Simulation summary

When Au5Bi (space group R32) (+0.8% uniaxial strain along [1-100]) is calculated with PBE+D3, the theoretical bandgap is 0.0 eV. We ran DFT-PBEsol on hexagonal Ni2Pd (space group P-6m2) and found that its theoretical bandgap is 0.0 eV. When an ultrathin sheet of ordered Sn0.5Ge0.5S is calculated with GLLB-SC, the theoretical bandgap is 1.7 eV. When antifluorite lithium oxide is calculated with HSE06+D3(BJ), the theoretical bandgap is 6.6 eV. When it is measured, the band gap is 8.0 eV (single crystal). We ran PBE+rVV10L on monoclinic WMoS2Se2 (space group Cm) (+0.5% biaxial strain in the (100) plane) and found that its theoretical bandgap is 0.7 eV. Experimentally, WMoS2Se2 (alloy, P63/mmc) has an optical gap of 1.74 eV (nanostructure, UV-Vis absorbance). We ran HSE03 on monoclinic titanium tetrachloride (TiCl4) (space group P2/c) and found that its theoretical bandgap is 3.4 eV. We ran DFT (LDA) on cubic Mg4SnSiO8 (space group F-43m) and found that its theoretical bandgap is 3.2 eV. We ran r²SCAN0 on orthorhombic Pb2HfTiO6 (space group Pmm2) and found that its theoretical bandgap is 4.7 eV. We ran HSE06@PBE on tetragonal Ga2S2Te (space group I41md) and found that its theoretical bandgap is 2.9 eV. We ran DFT (LDA) on triclinic Se5S (space group P1) (+2% uniaxial strain along [001]) and found that its theoretical bandgap is 0.9 eV. When cubic potassium niobate is calculated with DFT-r2SCAN, the theoretical bandgap is 2.0 eV. When MgCd3Sn2O6 (space group P3m1) is calculated with WC, the theoretical bandgap is 0.0 eV. When GeSiN2O (space group Cm) is calculated with DFT (LDA), the theoretical bandgap is 3.7 eV. We ran rSCAN on orthorhombic ZrMoSiGe (space group Pmmm) (at 6 GPa) and found that its theoretical bandgap is 0.0 eV. When monoclinic MnGeS2 (space group C2/m) (on the lattice of MnSnS2) is calculated with TPSS, the theoretical bandgap is 0.8 eV. We ran DFT (LDA) on monoclinic Si2GeO6 (space group C2) (-0.8% biaxial strain in the (010) plane) and found that its theoretical bandgap is 4.4 eV. We ran DFT-HSE06 on hexagonal ScTlS2 (space group P63/mmc) (+2.4% biaxial strain in the (10-10) plane, other dimensions held) and found that its theoretical bandgap is 1.4 eV. Experimentally, unstrained ScTlS2 (P63/mmc) has a band gap of 1.51 eV (optical). When tetragonal AgNaHI (space group P4mm) is calculated with HSE06@PBE, the theoretical bandgap is 1.0 eV. We ran PBE0 on rhombohedral LaBi2FeO6 (space group R3) (at 10 GPa) and found that its theoretical bandgap is 3.9 eV. We ran PBE0@PBE on tetragonal ordered Ge0.5Si0.5O2 (space group I-4) and found that its theoretical bandgap is 7.3 eV. We ran DFT-r2SCAN on PbSnGe2 (space group P-4m2) and found that its theoretical bandgap is 0.0 eV. We ran r²SCAN+rVV10 on CdSn5O6 (space group Pmm2) (-4.5% biaxial strain in the (001) plane) and found that its theoretical bandgap is 0.0 eV. We ran DFT-HSE06 on cubic CaCdCo4O8 (space group F-43m) (at 5 GPa) and found that its theoretical bandgap is 3.7 eV. When trigonal PbSi7C8 (space group P3m1) is calculated with GLLB-SC, the theoretical bandgap is 0.7 eV. When hexagonal CuZnO2 (space group P-6m2) is calculated with DFT (LDA), the theoretical bandgap is 0.0 eV. We ran DFT (LDA) on cubic scandium nitride (ScN) (space group Fm-3m) (+2% uniaxial strain along [111]) and found that its theoretical bandgap is 0.0 eV. Measurements on unstrained ScN (rock salt, Fm-3m) find a band gap of 1.2 eV (ARPES). When hexagonal aluminum telluride (Al2Te3) (space group P61) is calculated with PBE0@PBE, the theoretical bandgap is 2.5 eV. Experimentally, Al2Te3 (phase not stated) has a band gap of 2.5 eV. We ran DFT (LDA) on rhombohedral ordered Sn0.2Si0.8C (space group R3m) (+2.4% biaxial strain in the (10-10) plane) and found that its theoretical bandgap is 0.7 eV. We ran HSE06@PBE on orthorhombic Sr3ZrSn2O9 (space group Cmmm) (on the lattice of Ba3ZrSn2O9) and found that its theoretical bandgap is 3.3 eV. We ran PBE+D3(BJ) on demicheleite-(Br) (bismuth sulfobromide) (-2.4% uniaxial strain along [001]) and found that its theoretical bandgap is 1.8 eV. When unstrained BiSBr (SbSI type, Pnma) is measured, the band gap is 1.88 eV. When tetragonal ordered MgS0.5Se0.5 (space group P-4m2) is calculated with DFT-HSE06, the theoretical bandgap is 3.7 eV. We ran GW (G₀W₀@PBE) on B1 sodium iodide and found that its theoretical bandgap is 5.8 eV. In experiments on it, the band gap is 5.9 eV.